Computed values

Task: estimate the DFT-PBEsol result for the (100) surface of Zr2Co2Au (P4/mbm) (6.9 Å film).
Answer: work function φ 3.66 eV

Task: estimate the DFT-HSE06 result for the monoclinic Co2Pd2Ni5 (100) surface (C2/m) (d_slab = 15.4 Å).
Answer: work function φ 4.13 eV

Q: What does GAM give for the rocksalt cerium monoxide (001) surface (d_slab = 9.8 Å)?
A: The work function φ is 2.58 eV.

Task: estimate the mBEEF result for a (101) slab of VPd3Cu2 (film thickness ca. 13 Å, Miller indices {301} referred to the underlying tetragonal lattice).
Answer: work function φ 4.51 eV

Task: estimate the DFT-PBEsol result for a (100) slab of SrPdZnSn2 (~9 Å thick, indexed on the ordered crystal's axes, outermost Pd replaced by Au).
Answer: work function φ 3.99 eV

Task: estimate the MS-B86bl result for the (11-20) surface of Y2C (P-3m1) (8.9 Å film).
Answer: work function φ 2.74 eV
In experiments on Y2C (R-3m), the work function is 2.9 eV (polycrystal, photoelectron spectroscopy).

Q: What does TM give for the cubic CuAlGe (110) surface (F-43m) (d_slab = 4.1 Å) (remark: doubtful)?
A: The work function φ is 4.46 eV.

Q: What does DFT-HSE06 give for a (101) slab of IrAuSn4 (roughly 11 Å in thickness, a {111} face of the cubic parent, outermost tin substituted with indium)?
A: The work function φ is 4.20 eV.

Task: estimate the DFT-PBEsol result for the tetragonal Ba2Zn (110) surface (I4/mmm) (d_slab = 8.6 Å).
Answer: work function φ 2.57 eV

Q: What does DFT-r2SCAN give for a (0001) slab of Mg3YCu3 (~9 Å thick, indexed on the ordered crystal's axes, outermost Mg replaced by Cd)?
A: The work function φ is 3.88 eV.

Q: What does DFT-PBEsol give for the monoclinic Fr2N2Br (010) surface (C2/m) (d_slab = 5.0 Å)?
A: The work function φ is 1.75 eV.

Q: What does HISS give for the (010) surface of Ca3YZr2N6 (C2/m) (15.1 Å film)?
A: The work function φ is 4.11 eV.